DFT results

We ran SevenNet-0 (machine-learned potential) on Ba8As4OH2 (I4/mmm) and found that its V/N is 32.0 Å³ per atom.
We ran MACE-MPA-0 (machine-learned potential) on Pd5Ca (P6/mmm) and found that its V/N is 18.6 Å³ per atom. In the lab, Pd5Ca (P6/mmm) shows a volume of 16.15 Å³/atom (diffraction).
We ran r2SCAN+rVV10 on Ga2Pt3La (P6/mmm) (+1% biaxial strain in the (0001) plane) and found that its electronic density of states near the Fermi level (within about 0.2 eV) is 0.329 states/eV per atom, its strain energy per atom is 3.384 meV atom⁻¹ and its average in-plane stress (tensile positive) is 2.797 GPa.
When Cd4Zn2SeS5 (P3m1) is calculated with DFT-LDA, the electron effective mass m* is 0.11 m₀.
We ran r²SCAN on Cu4RuCo (P4/mmm) and found that its magnetic moment is 0.73 Bohr magnetons per atom.
When TaTi2HfN4 (P2/m) is calculated with GGA-PBE, the crystallographic density Dx is 10.13 g/cm^3, the avg. NN distance rNN is 2.170 Å, the unit cell dimension a is 5.350 Å, the b-axis lattice constant is 3.094 Å, the unit-cell parameter c is 5.368 Å and the lattice parameter β (conventional cell) is 109.4 °.
We ran MACE-MPA-0 (machine-learned potential) on CoPtCu2Al8 (C222) and found that its arithmetic mean of the Voigt and Reuss shear moduli is 46.17 GPa and its Young's modulus (Voigt–Reuss–Hill average) is 124.0 GPa.
When ordered Mg0.5Zn0.5CuO2 (Pm) (on the lattice of MgCd2ZnO4) is calculated with vdW-DF, the magnetic moment is 0.00 Bohr magnetons per atom.